Simulation summary

| Compound | Symmetry | System | Theory | Remark | Result | lab value |
|---|---|---|---|---|---|---|
| BiAlO3 | R3c | on the lattice of InAlO3 | CAM-B3LYP+SOC | - | calculated energy band gap 6.23 eV | - |
| wurtzite BP | - | under uniaxial strain of +3% in the [11-20] direction | PET-OMat-S+D3(BJ) (machine-learned potential) | - | lattice thermal conductivity at 300 K, averaged over x, y and z 358.1 W m-1 K-1; phonon thermal conductivity κ_ph in the plane normal to c at 300 K 371.9 W m-1 K-1; lattice contribution to the c-axis thermal conductivity at 300 K 330.7 W m-1 K-1; direction-averaged lattice contribution to the thermal conductivity at 300 K with every element isotopically pure 389.2 W m-1 K-1 | unstrained BP (F-43m): thermal conductivity = 540 W/(m K), thermal conductivity = 350 W/(m K) (300 K); unstrained BP (zincblende, F-43m): thermal conductivity = 4.6 W/(cm K) |
| Tl3SbS3 | R3m | - | LDA | - | calculated lowest direct band-gap energy E_dir 0.968 eV | - |
| Mg2YN | R-3m, No. 166 | - | PET-OMat-S (machine-learned potential) | - | atomic volume 19.4 Å3/atom | - |
| YTiCu2 | P4/mmm, No. 123 | - | r2SCAN | - | atomic volume 17.3 Å3/atom | - |
| Y3Pt2NiGa3 | P-62m, No. 189 | - | PET-OMat-S (machine-learned potential) | - | C44 53.91 GPa; ν_H 0.354; polycrystalline longitudinal sound velocity 3.989 km s⁻¹; transverse sound velocity v_t of the polycrystalline aggregate 1.894 km s⁻¹; Debye temperature (elastic) 236.6 K | - |
| Cu5Ge | R32, No. 155 | +0.8% (0001) biaxial strain | HSE06 | - | calculated energy band gap 0.00 eV | - |
| gamma′-Ni3Al | Pm-3m | +1.6% biaxial strain in the (001) plane | r²SCAN+rVV10 | - | atomic volume 11.0 Å3/atom | - |
| CV2 | P-3m1, No. 164 | under uniaxial strain of +3% in the [0001] direction | r2SCAN | - | minimum optical phonon frequency ω_min at the Γ point (imaginary modes negative) 213.1 cm-1 | - |
| HgMnSeTe | P3m1, No. 156 | - | MS-PBEl | not the ground state | near-Fermi-level density of states (DOS, window half-width ≈ 0.4 eV) 0.051 states/eV per atom; near-E_F spin polarization 20.22 %; maximum local spin moment 4.457 Bohr magnetons | - |
| CsIBr2 | R-3m | - | HSE06 | - | CBM effective mass 0.78 m_0 | - |
| Zr3Sc3Ru2Pd4 | I4/mmm | +1.6% biaxial strain in the (110) plane | r2SCAN | - | atomic volume 18.1 Å3/atom | - |
| orthorhombic CrB | - | - | r2SCAN | - | incompressibility 325 GPa | bulk modulus = 269 GPa (powder, X-ray diffraction under hydrostatic compression) |
| Co2FeSi | Fm-3m | -3.6% uniaxial strain along [001], other dimensions held | PBEsol | - | calculated energy band gap 0.00 eV | - |
| Cs2Na3LiSbAs | Pm | - | r²SCAN+D3(BJ) | - | minimum optical phonon frequency ω_min at the Γ point (imaginary modes negative) 30.53 cm-1 | - |
| KInF2Cl2 | P4/mmm | - | PET-MAD-S 1.6 (machine-learned potential) | - | incompressibility 46 GPa | - |
| MgLa2SiO6 | R-3, No. 148 | - | r²SCAN50+SOC | - | calculated lowest direct band-gap energy E_dir 8.845 eV | - |
| Sb2BiPTe2Se4 | Cm | - | HSE06+D3(BJ) | doubtful | directional harmonic mean hole mass ⟨1/m_h*⟩⁻¹ 0.346 m_0 | - |
| rock-salt PbSe | Fm-3m, No. 225 | shear strain of +1.5% between the [110] and [001] directions | PBEsol | - | strain energy E_s 0.347 meV/atom; σ_shear 0.263 GPa | - |
| CdHg5Se2Te4 | Cm, No. 8 | under an applied pressure of 2 GPa | Stillinger-Weber (force field) | without LO-TO splitting | top zone-centre optical mode 236 cm-1 | - |
| InGa3Al3P7 | R3m, No. 160 | - | r2SCAN | - | enthalpy of formation -0.58 eV/atom | - |
| LaTi2PdRh | Fmm2 | - | TPSS | - | near-Fermi-level density of states (DOS, window half-width ≈ 0.4 eV) 0.911 states/eV per atom | - |
| La2Mn2O3S2 | I4/mmm, No. 139 | - | PBEsol | not the ground state | atomic volume 15.6 Å3/atom | - |
| LaTeO3F | P-1, No. 2 | - | HSE06 | - | calculated energy band gap 5.08 eV | - |